DFT results

formula, space group, system, functional, atomic volume [Å³ per atom], experiment
K2PtSe2, Immm, -, PET-MAD-S 1.6 (machine-learned potential), 27.2, -
HfSnO4, P21/c, -, DFT (r2SCAN), 12.3, -
SrH2, Fm-3m, -, DFT (PBE), 17.1, "SrH2 (Pnma): volume 14.93 Å³/atom (293 K, diffraction)"
orthorhombic InBr, "Cmcm, #63", -, PET-OMat-S+D3(BJ) (machine-learned potential), 31.4, volume 32.67 Å³/atom (diffraction)
InGaP2, P-4m2, -, DFT (PBEsol), 22.7, -
paraelectric hexagonal YMnO3, "P6_3/mmc, #194", -, PET-OMat-S (machine-learned potential), 12.9, YMnO3 (P63cm): volume 12.49 Å³/atom (diffraction)
tetragonal ordered Zr0.5Ti0.5CrN2, "P4/mmm, #123", 1 + 1 superlattice, PET-OMat-S (machine-learned potential), 10.1, -
orthorhombic Ti2HfSiS8, "Pmma, #51", 2 + 2 superlattice, PET-OMAD-S (machine-learned potential), 19.2, -
MgGeAsP, P-4, 2 + 2 superlattice, DFT (PBEsol), 23.3, -
monoclinic In3Ga3P5As, "Cm, #8", 2 + 2 superlattice, DFT (PBEsol), 23.1, -
orthorhombic Ag5CuIn2, "Pmm2, #25", -, DFT (PBE), 18.3, -
tetragonal ordered GaSb0.5As0.5, "P-4m2, #115", 3 + 3 superlattice, DFT (PBE), 26.8, -